Computed values

We ran GGA-PBEsol on the (110) surface of tetragonal aluminum in I4/mmm (film thickness 10.0 Å) (remark: doubtful: the k-mesh, or the interpolation on it, may be too coarse) and found that its mean nearest-neighbour distance is 2.848 angstrom and its shortest interatomic contact is 2.848 angstrom.
We ran r²SCAN on the (100) surface of tetragonal Cu3InSe4 in I-42m (film thickness 5.6 Å) and found that its VBM depth below vacuum is 5.1 eV.
We ran HSE06+D3 on a 2D sheet of monoclinic ordered HfS1.5Se0.5 in Pm (2L) and found that its calculated minimum direct band gap is 1.714 eV.
We ran GGA-PBEsol on hexagonal potassium bismuthide in P6_3/mmc and found that its cell volume per atom is 44 Å^3/atom. When it is measured, the volume is 45.17 Å³/atom (diffraction).
We ran GGA-PBEsol on a film with its surfaces parallel to the (311) planes of elemental silver (≈10 Å thick, Ag → Al substitution at the outermost Ag sites) and found that its mean nearest-neighbour distance is 2.657 angstrom, its thickness between the outermost atoms is 7.654 angstrom and its minimum distance d_min from a substitution site to any atom in the rest of the slab is 2.602 angstrom.
We ran GGA-PBEsol on tetragonal CaGa3Al in I4mm and found that its density of states within about 0.4 eV of the Fermi energy is 0.254 states/eV per atom.
When V_In[0] (site 3 of 5) in tetragonal In12GaSn3 in P4/mmm (32-atom cell, μi = μi(pure element)) is calculated with LDA (remark: doubtful: it includes the strain energy of another functional's geometry), the E_f is 0.4 eV.
We ran HISS on the (100) surface of orthorhombic K2PtAs2 in Cmcm (film thickness 12.6 Å) and found that its calculated minimum direct band gap is 0.792 eV.
When Ba2FeNbO6 in Fm-3m is calculated with LDA (remark: not the ground state), the largest atomic spin magnetic moment is 3.731 μB.
We ran vdW-DF-cx on the (110) surface of ZrTi2V2N5 in I4/mmm (6.4 Å film) and found that its density of states within about 0.2 eV of the Fermi energy is 0.571 states/eV per atom and its largest atomic spin magnetic moment is 0.731 μB.
When cubic Mg15CuPb8 in F-43m is calculated with GGA-PBEsol, the lattice parameter along the a axis is 13.57 angstrom.
We ran r²SCAN on the (010) surface of orthorhombic Zr2CrN3 in Immm (film thickness 6.7 Å) and found that its net magnetization is 0.5 μB per atom.
When monoclinic FeOs2RuAl8 in Pm is calculated with HISS, the calculated bandgap energy is 0.0 eV.
We ran LDA on S_Te (6-fold site) in orthorhombic potassium tritelluride in Pnma (substitution level 1/24) (remark: doubtful: it includes the strain energy of another functional's geometry) and found that its energy of substitution is 0.0 eV.
When the (110) surface of tetragonal MnIr4 in I4/m (film thickness 12.7 Å) is calculated with HSE (remark: not the ground state), the density of states within about 0.2 eV of the Fermi energy is 0.497 states/eV per atom, the spin polarization near the Fermi level is 2.42 % and the largest atomic spin magnetic moment is 4.108 μB.
When N_i[0] in hexagonal Mg14MnGa in P-6m2 (periodic cell with 48 atoms) is calculated with r2SCAN+rVV10, the density of states within about 0.4 eV of the Fermi energy is 0.378 states/eV per atom, the spin polarization near the Fermi level is -13.63 % and the largest atomic spin magnetic moment is 4.384 μB.
When the (010) surface of Al2NP in Cm (3.5 Å film) is calculated with r2SCAN+D4, the electron affinity χ is 3.0 eV.
When Sn_Si[0] (site 3 of 6) in monoclinic Si3Ge2Sn in Pm (24-atom cell, μi = μi(pure element)) is calculated with rMS-RPBEl (remark: doubtful: it includes the strain energy of another functional's geometry), the E_f is 0.4 eV.
When tetragonal Ba3Sr4 in I4/mmm is calculated with r2SCAN+SOC, the density of states within about 0.4 eV of the Fermi energy is 1.424 states/eV per atom.
We ran LDA on a film with its surfaces parallel to the (010) planes of CrPt5 (≈12 Å thick, Pt → Ni substitution at the outermost Pt sites) and found that its net magnetization is 0.3 μB per atom.
When SnCdHg2S4 in I-4 is calculated with r²SCAN, the formation energy per atom is -0.3 eV/atom.
When tetragonal Ti4Ru5Al in P4/mmm is calculated with r2SCAN+SOC, the formation energy per atom is -0.9 eV/atom.
When B substituting for Ge in ZnAl2GeN4 in I-42m (1 in 5) is calculated with r2SCANh, the calculated maximum bandgap in the neighbourhood of the Fermi energy is 3.670 eV, the calculated E_LUMO − E_HOMO is 0.000 eV, the net spin magnetisation per cell is 1 μB and the largest atomic spin magnetic moment is 0.130 μB.
When the (010) surface of orthorhombic rubidium triiodide in Pnma (film thickness 13.1 Å) is calculated with HSE, the mean nearest-neighbour distance is 3.113 angstrom, the z_max − z_min of the slab's atomic positions is 10.82 angstrom and the shortest interatomic contact is 2.840 angstrom.